DFT results

Task: estimate the PBEsol result for monoclinic MgHfSi2O7 in C2, no. 5 (remark: doubtful).
Answer: hole mass (harmonic mean over directions) 2.671 m_e

Task: estimate the PBEsol result for NbVC in P3m1.
Answer: density of states within about 0.2 eV of the Fermi level 0.577 states/eV per atom and mean Fermi velocity 2.377 10⁵ m/s

Q: What does LAK give for trigonal GaAlBN3 in P3m1, no. 156?
A: The hole mass (harmonic mean over directions) is 0.692 m_e.

Task: estimate the SevenNet-0 (machine-learned potential) result for tetragonal ordered CaZr0.5Ti0.5O3 in P4mm, no. 99 (remark: doubtful: it relaxed to a cell whose proportions differ from the given one's by over 8%; without LO-TO splitting).
Answer: highest zone-center phonon frequency 783 cm-1

Task: estimate the HSE06@PBE result for rhombohedral ordered LiTa0.5Nb0.5O3 in R-3, no. 148 (-0.75% uniaxial strain parallel to [0001]).
Answer: calculated smallest direct gap 4.833 eV

Task: estimate the MACE-MPA-0 (machine-learned potential) result for Ag2CuSn3 in P63/mmc.
Answer: elastic constant C44 20.68 GPa and Poisson's ratio (Hill average) 0.406

Task: estimate the SevenNet-l3i5 (machine-learned potential) result for tetragonal Mn3NiN (manganese nickel nitride) in P-4m2, no. 115 (under biaxial strain of +2.4% in the (001) plane) (remark: doubtful).
Answer: energy relative to the unstrained cell 7.988 meV/atom and mean in-plane stress, positive in tension 5.461 GPa

Task: estimate the PBEsol result for L12 NbZn3 in Pm-3m, no. 221.
Answer: density of states within about 0.2 eV of the Fermi level 0.340 states/eV per atom, mean Fermi velocity 5.563 10⁵ m/s, shear modulus (Hill average) 81.16 GPa, Young's modulus (Hill average) 204.1 GPa, elastic constant C11 218.3 GPa and elastic constant C12 100.8 GPa

Q: What does PBEsol give for Cu8O3S in P-42m (-1% uniaxial strain along [110])?
A: The lattice constant a is 4.335 Å, the lattice constant c is 8.953 Å, the density is 5.810 g/cm³, the mean distance to the nearest neighbour is 1.856 Å, the shortest distance from Cu to its first shell of neighbours is 1.829 Å and the longest distance from Cu to its first shell of neighbours is 1.843 Å.

Task: estimate the PBEsol result for TiO2 in P3121 (+0.8% uniaxial strain along [1-100]).
Answer: volume 19.7 Å³/atom
In experiments on unstrained TiO2 (P42/mnm), the volume is 10.39 Å³/atom (300 K, diffraction).

Task: estimate the PBE result for orthorhombic Y6Co2Sn in Immm, no. 71.
Answer: formation energy -0.35 eV/atom

Task: estimate the PET-OMAD-S (machine-learned potential) result for trigonal TaWC in P3m1, no. 156 (remark: without LO-TO splitting).
Answer: highest zone-center phonon frequency 672 cm-1

Q: What does PBEsol+SOC give for monoclinic Ge2Sb2Te5 (GST) in Cm, no. 8 (remark: doubtful: it includes the strain energy of another functional's geometry)?
A: The formation energy is -0.05 eV/atom.
In the lab, Ge2Sb2Te5 (layered tetradymite-like, P-3m1) shows a formation enthalpy of -96.16 kJ/mol (298 K, silver-saturated, extrapolated from 455-505 K, EMF of galvanic cells).

Q: What does PBE give for orthorhombic ordered Hf0.25Ti0.75Si2 in C222, no. 21 (under biaxial strain of -1.2% in the (001) plane)?
A: The lattice constant a is 4.813 Å, the lattice constant b is 8.560 Å, the lattice constant c is 8.394 Å, the density is 5.251 g/cm³, the mean distance to the nearest neighbour is 2.541 Å and the shortest distance from Si to its first shell of neighbours is 2.529 Å.

Q: What does r²SCAN give for rhombohedral Zr3CN in R-3, no. 148 (-1.6% uniaxial strain parallel to [0001])?
A: The density of states within about 0.2 eV of the Fermi level is 0.709 states/eV per atom, the energy relative to the unstrained cell is 3.610 meV/atom and the uniaxial stress, positive in tension is -4.827 GPa.

Task: estimate the PBE result for ZnPtO3 in Cmcm.
Answer: calculated band gap 1.09 eV